BaZn2Bi2 (I4/mmm); optPBE-vdW; density of states within about 0.4 eV of the Fermi level: 0.257 states/eV per atom
Pd3Ni, (0001) film, about 9 Å thick, with Zn for the outermost Pd; r2SCAN meta-GGA; density of states within about 0.2 eV of the Fermi level: 0.640 states/eV per atom
Sn5S2Se8 (C2/m), sheet, 2 layers; r2SCAN+D3(BJ); calculated band gap: 1.09 eV [experiment: bulk SnS0.4Se1.6 (alloy, P-3m1): band gap = 1.41 eV (300 K, piezoreflectance)]
NiAs-type IrSb, iridium-site ruthenium, 1 in every 24 substituted; r2SCAN+SOC (remark: doubtful: it includes the strain energy of another functional's geometry); substitution energy: 0.17 eV
SnSi3C2Ge2 (Fmm2), (110) surface, 7.4 Å film; r2SCAN meta-GGA; surface energy: 1.04 J/m²
BaNiSn2 (11-20) surface (R-3m), slab thickness = 6.5 Å; PET-OMat-S (machine-learned potential); surface energy: 0.58 J/m²
Y5Hf3N8 (R-3m); DFT (PBEsol); density of states within about 0.4 eV of the Fermi level: 0.188 states/eV per atom
IrNi2Ge (P4/mmm), Cu substituting for Ir, 1 in 8; HISS; density of states within about 0.4 eV of the Fermi level: 0.363 states/eV per atom
CaPd2NiGa4 (R-3m); HSE06 hybrid DFT; density of states within about 0.4 eV of the Fermi level: 0.311 states/eV per atom
GaAl4P4As (Imm2), (100) surface, 3.9 Å film; N12-SX; calculated smallest direct gap: 2.967 eV
ScAs (P6_3/mmc); AM05; density of states within about 0.4 eV of the Fermi level: 0.181 states/eV per atom
TaWV2S8 (P-6m2), sulfur-site phosphorus (site 4 of 4), 1 in every 24 substituted; HSE06+D3(BJ); largest spin moment on one atom: 1.063 μB